DFT results

Mo3SiC4 (P-43m) by PET-OMat-S (machine-learned potential) → isotropic shear modulus μ (Hill approximation) 44.32 GPa, Hill-averaged Young's modulus 124.5 GPa, elastic tensor component C11 263.0 GPa, elastic tensor component C12 194.5 GPa, elastic tensor component C44 52.68 GPa
AsIn6P5 (P-4m2) by GFN1-xTB (tight binding) → isotropic shear modulus μ (Hill approximation) 22.87 GPa, Hill-averaged Young's modulus 61.43 GPa, elastic tensor component C11 101.0 GPa, elastic tensor component C12 39.81 GPa, elastic tensor component C13 54.75 GPa, elastic tensor component C33 85.64 GPa
CaLaAlO4 (I4mm) by SevenNet-l3i5 (machine-learned potential) → isotropic shear modulus μ (Hill approximation) 74.08 GPa, Hill-averaged Young's modulus 191.6 GPa, elastic tensor component C11 239.7 GPa, elastic tensor component C12 95.53 GPa, elastic tensor component C13 128.2 GPa, elastic tensor component C33 206.0 GPa
InAl4P5 (R3m) by GFN1-xTB (tight binding) → isotropic shear modulus μ (Hill approximation) 33.09 GPa, Hill-averaged Young's modulus 85.62 GPa, elastic tensor component C11 117.4 GPa, elastic tensor component C12 47.08 GPa, elastic tensor component C13 40.38 GPa, elastic tensor component C33 132.8 GPa
AlGaTe3 (C2/m) by SevenNet-0 (machine-learned potential) → isotropic shear modulus μ (Hill approximation) 11.00 GPa, Hill-averaged Young's modulus 29.84 GPa
C15 Be2Ti, P = 9 GPa by SevenNet-l3i5 (machine-learned potential) → isotropic shear modulus μ (Hill approximation) 80.71 GPa, Hill-averaged Young's modulus 207.4 GPa, elastic tensor component C11 251.6 GPa, elastic tensor component C12 114.8 GPa, elastic tensor component C44 90.16 GPa
AsGa by Tersoff (force field) → isotropic shear modulus μ (Hill approximation) 38.61 GPa, Hill-averaged Young's modulus 98.58 GPa, elastic tensor component C11 123.9 GPa, elastic tensor component C12 48.31 GPa, elastic tensor component C44 39.18 GPa, isotropic Poisson ratio (VRH) 0.277; vs lab value: shear modulus 46.6 GPa, Young's modulus 116 GPa, C11 120 GPa, C12 53.72 GPa (zincblende, single crystal, 298 K, adiabatic), C44 59.4 GPa (zinc blende), Poisson's ratio 0.244 (isotropic average of measured elastic constants)
CHfN3Ti3 (R3m) by PET-OMat-S (machine-learned potential) → isotropic shear modulus μ (Hill approximation) 160.1 GPa, Hill-averaged Young's modulus 397.3 GPa, elastic tensor component C11 464.1 GPa, elastic tensor component C12 147.4 GPa, elastic tensor component C13 156.3 GPa, elastic tensor component C33 448.9 GPa
Hf2VN3 (I4/mmm) by PET-OMat-S (machine-learned potential) → isotropic shear modulus μ (Hill approximation) 129.9 GPa, Hill-averaged Young's modulus 331.4 GPa, elastic tensor component C11 447.9 GPa, elastic tensor component C12 207.8 GPa, elastic tensor component C13 108.8 GPa, elastic tensor component C33 475.2 GPa
CrCsLiO4 (F-43m) by SevenNet-l3i5 (machine-learned potential) → isotropic shear modulus μ (Hill approximation) 9.13 GPa, Hill-averaged Young's modulus 24.56 GPa, elastic tensor component C11 31.65 GPa, elastic tensor component C12 23.71 GPa, elastic tensor component C44 15.78 GPa, isotropic Poisson ratio (VRH) 0.345
Si3Sn (P3m1), using the GeSi3 cell parameters by MACE-MPA-0 (machine-learned potential) → isotropic shear modulus μ (Hill approximation) 29.57 GPa, Hill-averaged Young's modulus 82.11 GPa, elastic tensor component C11 156.0 GPa, elastic tensor component C12 101.6 GPa, elastic tensor component C13 94.72 GPa, elastic tensor component C33 216.1 GPa
InAlO3 (R3m) by SevenNet-l3i5+D3(BJ) (machine-learned potential) → isotropic shear modulus μ (Hill approximation) 82.30 GPa, Hill-averaged Young's modulus 215.0 GPa, elastic tensor component C11 286.4 GPa, elastic tensor component C12 154.8 GPa, elastic tensor component C13 119.7 GPa, elastic tensor component C33 303.6 GPa
Ga4PAs2Sb (Pmm2) by GFN1-xTB (tight binding) → isotropic shear modulus μ (Hill approximation) 29.73 GPa, Hill-averaged Young's modulus 76.45 GPa, isotropic Poisson ratio (VRH) 0.286, empirically estimated Vickers hardness 4.489 GPa, longitudinal wave speed cL in a polycrystal 4.508 km s⁻¹, polycrystalline transverse sound velocity 2.469 km s⁻¹
rock-salt PbS by DFT (PBE) → isotropic shear modulus μ (Hill approximation) 30.32 GPa, Hill-averaged Young's modulus 76.39 GPa, elastic tensor component C11 125.5 GPa, elastic tensor component C12 16.77 GPa, elastic tensor component C44 20.06 GPa; vs lab value: shear modulus 31.9 GPa (galena, 298 K, isotropic average), Young's modulus 71.5 GPa (galena), C11 127 GPa (galena, single crystal, 298 K), C12 29.8 GPa (300 K), C44 25 GPa (single crystal)
BaSe (Fm-3m), using the BaS cell parameters by DFT (PBE) → isotropic shear modulus μ (Hill approximation) 24.95 GPa, Hill-averaged Young's modulus 65.19 GPa, elastic tensor component C11 130.3 GPa, elastic tensor component C12 18.98 GPa, elastic tensor component C44 13.59 GPa
Co9NbTaTi (Amm2) by SevenNet-0 (machine-learned potential) → isotropic shear modulus μ (Hill approximation) 58.79 GPa, Hill-averaged Young's modulus 160.8 GPa, isotropic Poisson ratio (VRH) 0.368, longitudinal wave speed cL in a polycrystal 5.338 km s⁻¹, polycrystalline transverse sound velocity 2.439 km s⁻¹, Debye temperature from elastic constants 358.2 K